Task: estimate the mBJ result for HfZrSi2O8 (I-4m2, tetragonal).
Answer: theoretical Eg 6.02 eV

Q: What does PBEsol give for RbKAl2Cl8 (Cmmm, orthorhombic)?
A: The E_f is -1.66 eV/atom.

Task: estimate the PET-OMat-S (machine-learned potential) result for Na2ZnBr4 (Pnma, orthorhombic) ((001) in-plane biaxial strain of -1.6%).
Answer: strain energy Es 1.088 meV atom⁻¹ and average in-plane normal stress (+ tensile, − compressive) -0.356 GPa

Task: estimate the revPBE result for W6PtCo (Pm-3, cubic) (cell parameters taken from W6PtAl).
Answer: net spin moment 0.22 μB/atom

Task: estimate the SevenNet-l3i5 (machine-learned potential) result for rock salt yttrium monosulfide.
Answer: bulk modulus 96 GPa
As measured, it has a bulk modulus of 96.9 GPa (single crystal, sound velocity at 30 MHz).

Task: estimate the HSE06@PBE result for double perovskite Ba2YBiO6.
Answer: theoretical Eg (direct) 3.556 eV

Q: What does PBEsol give for Mn2SO4 (P2/c, monoclinic) (cell parameters taken from Zn2SO4)?
A: The net spin moment is 1.43 μB/atom.

Q: What does WC give for zinc-blende GaAs (F-43m) (-2% uniaxial strain along [001])?
A: The cell volume per atom is 23.0 Å^3/atom.
Measurements on unstrained GaAs (F-43m) find a volume of 22.59 Å³/atom (diffraction).

Q: What does r2SCAN+rVV10 give for CuPdNiGa (F-43m, cubic)?
A: The density of states N(E) averaged over approximately EF ± 0.2 eV is 0.528 states/eV per atom and the mean Fermi velocity ⟨vF⟩ is 5.670 10⁵ m/s.

Task: estimate the PBEsol result for Sr3AsSb (Pm-3m, cubic) (at p = 2 GPa) (remark: doubtful: the gap is so narrow that the bands may be inverted).
Answer: hole effective mass (harmonic mean over directions) 0.074 m_e

Q: What does PBE give for Pb3SiO (Pm-3m, cubic) (remark: without LO-TO splitting)?
A: The top zone-centre optical mode is 105 cm⁻¹.

Task: estimate the PBEsol result for SnSi3Ge4 (P3m1) (-0.5% biaxial strain in the (11-20) plane).
Answer: theoretical Eg 0.00 eV

Q: What does HSE06 give for half-Heusler TiPtGe?
A: The theoretical Eg is 1.66 eV.

Q: What does PBE give for WVO4 (Cmmm, orthorhombic)?
A: The net spin moment is 0.00 μB/atom.

Task: estimate the PBEsol result for tantalum pentoxide (Pmmn, orthorhombic) (at p = 6 GPa).
Answer: theoretical Eg (direct) 2.705 eV
As measured, Ta2O5 (Amm2) at ambient pressure has a band gap of 4.0 eV (powder, diffuse reflectance).

Q: What does r2SCAN give for D023 hafnium trialuminide (at p = 10 GPa)?
A: The unit-cell edge length a is 3.879 Å, the c is 16.61 Å, the ρ_calc is 6.898 g cm⁻³, the average distance from each atom to its closest neighbor is 2.744 Å, the shortest Hf–neighbor distance in the first coordination shell is 2.745 Å and the longest center-to-vertex distance in the Hf coordination polyhedron is 2.906 Å.
Measurements on HfAl3 (I4/mmm) at ambient pressure find a density of 6.31 g/cm³ (X-ray). Measurements on HfAl3 (TiAl3 type (DO22), I4/mmm) at ambient pressure find a = 3.89 Å (high-temperature form).